Calculated properties

We ran r2SCAN on SnSiO₄ (P2/c) and found that its Debye temperature (elastic) is 737.5 K. We ran PET-OMAD-S (machine-learned potential) on ZrNbW2Ge2 (P4mm) (remark: doubtful: the cell is unstable against strain in DFT) and found that its elastic constant C11 is 210.8 GPa, its elastic constant C12 is 240.0 GPa, its elastic constant C13 is 97.58 GPa, its elastic constant C33 is 369.3 GPa and its elastic constant C44 is 54.59 GPa. When ScK₂BO₄ (I4̄) is calculated with PBEsol (remark: without LO-TO splitting), the top zone-centre optical mode is 892 cm-1. We ran r²SCAN+rVV10 on WC-type MoN and found that its mean atomic volume is 10.0 A^3/atom. Measurements on MoN (P63mc) find a volume of 10.01 Å³/atom (diffraction). When GaBr₂I (P1̄) (under 2 GPa pressure) is calculated with r²SCAN+D3(BJ), the a is 6.641 Å, the unit-cell parameter b is 6.669 Å, the c-axis length is 7.380 Å, the mass density is 4.794 g/cc and the mean nearest-neighbour distance is 2.358 Å. We ran r²SCAN+D3(BJ) on ScIn₃O₆ (R3̄) and found that its mean atomic volume is 12.7 A^3/atom. When CaLaAg4 (Imm2) is calculated with HSE06, the formation energy from the elements is -0.28 eV per atom. When FePt2Sb (I4/mmm) (on the lattice of FeRh2Sb) is calculated with HSE06, the DOS within ~0.2 eV of E_F is 0.412 states/eV per atom, the spin polarization around the Fermi energy is -17.10 % and the maximum local spin moment is 3.417 μ_B. When CaAl2Se4 (I-4) is calculated with r²SCAN+D3(BJ) (remark: without LO-TO splitting), the top zone-centre optical mode is 394 cm-1. When Fr2MnI4Cl2 (I4/mmm) is calculated with HISS (remark: doubtful: the run may have ended in a false, metastable or unconverged electronic or spin state), the calculated VBM–CBM gap is 0.00 eV. We ran PET-OMat-S (machine-learned potential) on Ga₅ScN₆ (P4̄m2) and found that its polycrystalline shear modulus in the Voigt-Reuss-Hill approximation is 81.29 GPa, its isotropic Young's modulus in the Voigt–Reuss–Hill (VRH) scheme is 208.3 GPa, its elastic constant C11 is 311.0 GPa, its elastic constant C12 is 44.38 GPa, its elastic constant C13 is 118.7 GPa and its elastic constant C33 is 240.7 GPa. We ran PBEsol on Pb₅SSe₄ (I4/mmm) and found that its m_e* is 0.13 m_0. We ran PBEsol on InNiRhZr (F4̄3m) and found that its mean atomic volume is 16.0 A^3/atom. We ran PET-OMat-S (machine-learned potential) on Al₃P₂As (P3m1) (biaxial ε_∥ = +2.25%, (0001) plane) and found that its strain energy is 11.31 meV atom⁻¹ and its avg. in-plane stress (+ = tension) is 3.596 GPa. We ran PBEsol on Zr4V2C3 (P31m) and found that its DOS within ~0.2 eV of E_F is 0.978 states/eV per atom. We ran vdW-DF2 on YHSe₂ (P2₁/m) and found that its mean atomic volume is 26.4 A^3/atom.